HSE06 gives SmMn2Ge2 (I4/mmm) a computed bandgap of 0.00 eV.
PBEsol predicts that Cu₂Ni₅Ti (I4/mmm) ((001) plane strained biaxially by +1.6%, remaining dimensions unchanged) (remark: doubtful: the average over energy may be far from the value at the Fermi level itself, and can even change the other way) has a DOS near E_F (about ±0.2 eV) of 0.720 states/eV per atom.
PBEsol gives CuMo₂Nb₃ (P4/mmm) an elastic stiffness c33 of 310.8 GPa, an elastic stiffness c44 of 50.93 GPa, a Voigt-Reuss-Hill Poisson ratio ν_VRH of 0.356, an aggregate compressional wave velocity V_P of 5.649 km/s, an aggregate shear-wave velocity V_S of 2.674 km/s and a Debye characteristic temperature from elastic data of 357.2 K.
MEAM (force field) gives NiV₈ (I4/mmm) an elastic stiffness c44 of 68.10 GPa, a Voigt-Reuss-Hill Poisson ratio ν_VRH of 0.333, an aggregate compressional wave velocity V_P of 6.277 km/s, an aggregate shear-wave velocity V_S of 3.139 km/s and a Debye characteristic temperature from elastic data of 442.7 K.
HSE06+D3 gives InSeCl7 (P1) (at 1 GPa) a computed minimum direct energy gap of 4.257 eV.
SevenNet-0 (machine-learned potential) gives Be₃CdHg₃S₇ (R3m) (+1% strain along the [0001] axis, no transverse cell relaxation) an E_strain of 0.827 meV/atom and an axial stress under uniaxial loading (tensile positive) of 1.246 GPa.
LDA gives Hg₄MgS₂Se₃ (R3m) (remark: doubtful: it includes the strain energy of another functional's geometry) a formation energy per atom of -0.49 eV/atom.
HSE12s gives GeLa₄Mg₃ (P4/mmm) a computed bandgap of 0.00 eV.
PBEsol gives Ag₄BrCl₂I (Aem2) a mean atomic volume of 28.1 Å³ per atom.
HSE06 predicts that BaCo₃Ni₂ (P6/mmm) (lattice parameters set to BaRh₃Ni₂ values) has a computed bandgap of 0.00 eV.
HSE06 gives Ca₂CoPt₃ (C2/m) a mean atomic volume of 18.3 Å³ per atom.
MACE-MPA-0 (machine-learned potential) gives AlFe₃N₄ (R3m) (under biaxial strain of +1.2% in the (0001) plane) a mean atomic volume of 10.3 Å³ per atom.
HSEsol gives Ba₈GeP₈Sn₃ (P1) a computed bandgap of 0.83 eV.
r2SCAN+D4 gives C₆H₈Br₄Hg₂N₂ (P1̄) a formation energy per atom of -0.28 eV/atom.
Measurements on unstrained U3O8 (C222) find a volume of 15.08 Å³/atom (diffraction). HSE06 gives uranous-uranic oxide (Cmmm) (under biaxial strain of +0.75% in the (010) plane) a mean atomic volume of 15.3 Å³ per atom.
Measurements on PdIn (Pm-3m) find a formation enthalpy of -122.8 kJ/mol (powder, 320 K, liquid-tin solution calorimetry). LDA gives PdIn (Pm-3m) (remark: doubtful: it includes the strain energy of another functional's geometry) a formation energy per atom of -0.53 eV/atom.